Task: estimate the PBE result for tetragonal ordered InSb0.25As0.5P0.25 in P-42m, no. 111.
Answer: density 5.238 g/cm³, mean distance to the nearest neighbour 2.659 Å, lattice constant a 6.236 Å, lattice constant c 6.211 Å, mean distance from As to its 4 nearest neighbours 2.687 Å and mean distance from Sb to its 4 nearest neighbours 2.797 Å

Q: What does PBEsol give for orthorhombic Ga4Sc3AlP8 in Fmm2, no. 42?
A: The density is 3.237 g/cm³, the mean distance to the nearest neighbour is 2.402 Å, the lattice constant a is 7.853 Å, the lattice constant b is 7.854 Å, the lattice constant c is 22.91 Å and the mean distance from Al to its 4 nearest neighbours is 2.376 Å.

Task: estimate the r²SCAN result for monoclinic Zn7Hg2S3Te6 in Cm, no. 8.
Answer: density 5.913 g/cm³, mean distance to the nearest neighbour 2.515 Å, lattice constant a 7.352 Å, lattice constant b 12.71 Å, lattice constant c 10.34 Å and β of the conventional cell 90.22 °

Task: estimate the PBE result for TiGeSi2N4O2 in P1.
Answer: density 3.185 g/cm³, mean distance to the nearest neighbour 1.712 Å, lattice constant a 5.096 Å, lattice constant b 5.511 Å, lattice constant c 5.529 Å and mean distance from Ge to its 4 nearest neighbours 1.834 Å

Q: What does PBEsol give for cubic Nb3W5 in Im-3m, no. 229?
A: The density is 15.28 g/cm³, the mean distance to the nearest neighbour is 2.765 Å, the lattice constant a is 6.385 Å, the mean distance from Nb to its 8 nearest neighbours is 2.765 Å and the mean distance from W to its 8 nearest neighbours is 2.765 Å.

Q: What does PBEsol give for tetragonal Rb2AgInBrCl5 in I4mm, no. 107?
A: The density is 3.844 g/cm³, the mean distance to the nearest neighbour is 2.772 Å, the lattice constant a is 7.290 Å, the lattice constant c is 10.58 Å, the mean distance from Br to its 2 nearest neighbours is 2.713 Å and the mean distance from Cl to its 2 nearest neighbours is 2.579 Å.

Task: estimate the PBEsol result for Y3ScPt4Bi4 in P-43m.
Answer: density 11.13 g/cm³, mean distance to the nearest neighbour 2.836 Å, lattice constant a 6.601 Å, mean distance from Y to its 4 nearest neighbours 2.882 Å and mean distance from Sc to its 4 nearest neighbours 2.789 Å

Task: estimate the PBE result for hexagonal dicobalt phosphide.
Answer: density 7.688 g/cm³, mean distance to the nearest neighbour 2.206 Å, lattice constant a 5.722 Å, lattice constant c 3.402 Å and mean distance from Co to its 4 nearest neighbours 2.302 Å
In experiments on Co2P (P-62m), a = 5.742, c = 3.457 Å. In experiments on Co2P (Pnma), the density is 7.4 g/cm³ (pycnometry).